Simulation summary

orthorhombic Al5Co6Ti [Cmmm, orthorhombic]
functional: GGA-PBEsol
volume: 11.5 Å³ per atom

WP2 [C2/m]
functional: PET-OMat-S (machine-learned potential)
volume: 14.9 Å³ per atom
expt.: volume = 14.60 Å³/atom (diffraction)

orthorhombic PtW [Pmma, orthorhombic]
functional: GGA-PBEsol
volume: 15.0 Å³ per atom

triclinic KSeO4 [P-1, triclinic]
functional: r²SCAN
volume: 17.0 Å³ per atom

AlIn3P4 [Cmce]
functional: GGA-PBEsol
volume: 19.6 Å³ per atom

trigonal In6As5P [P31m, trigonal]
functional: GGA-PBEsol
volume: 27.8 Å³ per atom

YSn [P21/m]
functional: HSE
volume: 27.4 Å³ per atom

Mg2Ge2PSbAs2 [C2]
functional: HSE
volume: 25.4 Å³ per atom

rhombohedral Sc4SbAs3O12 [R3m, rhombohedral]
functional: r²SCAN
volume: 14.6 Å³ per atom

orthorhombic MgCa3O4 [Cmmm, orthorhombic]
functional: LDA
volume: 12.1 Å³ per atom

rhombohedral AuK2Cs3As2 [R-3m, rhombohedral]
functional: r²SCAN
volume: 36.5 Å³ per atom

Ta5WMo4 [P4/mmm]
functional: r2SCAN+D3(BJ)
volume: 16.4 Å³ per atom

tetragonal ordered CoGe0.2Si0.8 [P4/m, tetragonal]
functional: PET-OMat-S (machine-learned potential)
volume: 11.2 Å³ per atom

orthorhombic Nb3Ta5Sc [Imm2, orthorhombic]
functional: r²SCAN
volume: 18.6 Å³ per atom

tetragonal Sr2Sb2Te [I4/mmm, tetragonal]
functional: GGA-PBEsol
volume: 32.4 Å³ per atom

hexagonal CuMgP [P6_3mc, hexagonal]
functional: GGA-PBEsol
volume: 14.7 Å³ per atom